GGA-PBE gives ordered Mg$_{0.4}$Cd$_{0.4}$Hg$_{0.2}$Se (P3m1, #156) (+1.5% biaxial strain in the (11-20) plane) a lattice constant a of 4.383 Å, a lattice constant c of 35.76 Å, a density of 4.925 g/cm³, a mean distance to the nearest neighbour of 2.657 Å, a shortest distance from Se to its first shell of neighbours of 2.616 Å and a longest distance from Se to its first shell of neighbours of 2.730 Å.
DFT-LDA gives Sc3InAlN5 (R3m) (remark: doubtful: it includes the strain energy of another functional's geometry) a formation energy of -1.68 eV/atom.
Experiment gives MgO (rocksalt, Fm-3m) a highest zone-centre phonon of 396 cm⁻¹ (single crystal, 300 K, infrared spectroscopic ellipsometry). PET-OMAD-S (machine-learned potential) predicts that B4 MgO (remark: without LO-TO splitting) has a highest zone-center phonon frequency of 524 cm-1.
PW91 predicts that the Ta-Al compound Ta$_3$Al$_5$ (Pmmm, #47) (+2% biaxial strain in the (001) plane) has a volume of 16.7 Å³/atom.
In experiments on AsIn (wurtzite, P63mc), the band gap is 0.48 eV (nanostructure, 10 K, polarized photocurrent spectroscopy). HSE06 hybrid DFT predicts that WZ AsIn has a calculated band gap of 0.50 eV.
In the lab, WSi2 (I4/mmm) shows a volume of 13.48 Å³/atom (diffraction). GGA-PBE predicts that tungsten silicide (WSi$_2$) (P6/mmm, #191) has a volume of 14.1 Å³/atom.
SevenNet-l3i5 (machine-learned potential) gives ordered Hf$_{0.2}$Ti$_{0.8}$N (R$\bar{3}$m, #166) (+0.75% uniaxial strain along [11-20]) a volume of 10.1 Å³/atom.
MACE-MPA-0 (machine-learned potential) gives SnGe (P63mc) (+1.2% uniaxial strain along [0001]) an energy relative to the unstrained cell of 1.167 meV/atom and a uniaxial stress, positive in tension of 1.068 GPa.
PET-OMat-S (machine-learned potential) gives CrGeTe$_2$ (Pnnm, #58) (+0.8% biaxial strain in the (001) plane) an energy relative to the unstrained cell of 0.679 meV/atom and a mean in-plane stress, positive in tension of 0.549 GPa.
GGA-PBE gives scandium indium aluminum nitride (ScInAlN$_3$) (P3m1, #156) a lattice constant a of 3.143 Å, a lattice constant c of 15.44 Å, a density of 5.751 g/cm³, a mean distance to the nearest neighbour of 2.191 Å, a shortest distance from In to its first shell of neighbours of 2.296 Å and a longest distance from In to its first shell of neighbours of 2.330 Å.
GGA-PBEsol gives ordered In$_{0.25}$Ga$_{0.5}$Sc$_{0.25}$N (P3m1, #156) (+1% uniaxial strain along [0001], other dimensions held) a lowest optical phonon at the zone centre (negative if imaginary) of 76.43 cm⁻¹.
r2SCAN meta-GGA predicts that Bi$_4$Co$_3$F$_6$O$_6$ (P1, #1) has a net magnetic moment of 0.16 μB/atom.
B3LYP predicts that silver copper oxide (AgCu$_7$O$_4$) (P2/m, #10) has a calculated smallest direct gap of 2.263 eV.
r2SCAN meta-GGA predicts that Cd2Zn2Se3Te (Cm) (-4.5% biaxial strain in the (001) plane, other dimensions held) has a mean in-plane stress, positive in tension of -6.302 GPa.
GGA-PBE predicts that titanium cobalt nickel silicide (Ti$_4$CoNi$_3$Si$_4$) (Pm, #6) (-2% biaxial strain in the (001) plane) has a density of states within about 0.4 eV of the Fermi level of 0.616 states/eV per atom, an energy relative to the unstrained cell of 10.85 meV/atom and a mean in-plane stress, positive in tension of -6.619 GPa.
DFT-LDA predicts that Pd3PtGe2Si2 (Pm) (remark: doubtful: it includes the strain energy of another functional's geometry) has a formation energy of -0.55 eV/atom.
r2SCAN meta-GGA gives a freestanding sheet of cadmium iodide (CdI$_2$) (+1% biaxial strain in its plane) a hole mass (harmonic mean over directions) of 0.665 m_e, an energy relative to the unstrained cell of 0.892 meV/atom and a mean in-plane stress, positive in tension of 0.363 N/m.
PBE+D3(BJ) gives AlB2As3 (P-6m2) (at 6 GPa) a lattice constant a of 3.333 Å, a lattice constant c of 19.84 Å, a density of 4.755 g/cm³, a mean distance to the nearest neighbour of 2.065 Å, a shortest distance from B to its first shell of neighbours of 1.924 Å and a longest distance from B to its first shell of neighbours of 2.093 Å.
DFT-LDA gives cesium chromium sulfide (Cs$_4$Cr$_2$S$_5$) (Cm, #8) (remark: doubtful) a hole mass (harmonic mean over directions) of 3.972 m_e.
PET-MAD-S 1.6+D3(BJ) (machine-learned potential) gives BrPZn$_2$ (R3m, #160) (+2% biaxial strain in the (0001) plane) an energy relative to the unstrained cell of 7.505 meV/atom and a mean in-plane stress, positive in tension of 2.548 GPa.
GGA-PBE predicts that AsBiO$_6$Sr$_2$ (I4/m, #87) (-1.5% biaxial strain in the (001) plane) has a lattice constant a of 5.706 Å, a lattice constant c of 8.486 Å, a density of 6.673 g/cm³, a mean distance to the nearest neighbour of 2.067 Å, a shortest distance from O to its first shell of neighbours of 1.864 Å and a longest distance from O to its first shell of neighbours of 1.916 Å.
MACE-MPA-0 (machine-learned potential) predicts that rubidium gallium hydride (RbGaH$_4$) (I$\bar{4}$m2, #119) has a volume of 17.7 Å³/atom.
GGA-PBEsol predicts that the V-Ni-Ag compound VNiAg (Imm2, #44) has a lattice constant a of 2.660 Å, a lattice constant b of 3.613 Å, a lattice constant c of 8.211 Å, a density of 9.153 g/cm³ and a mean distance to the nearest neighbour of 2.553 Å.
r2SCAN meta-GGA predicts that C$_2$MoSi (P6$_3$mc, #186) (+2% uniaxial strain along [0001]) has a density of states within about 0.2 eV of the Fermi level of 0.412 states/eV per atom.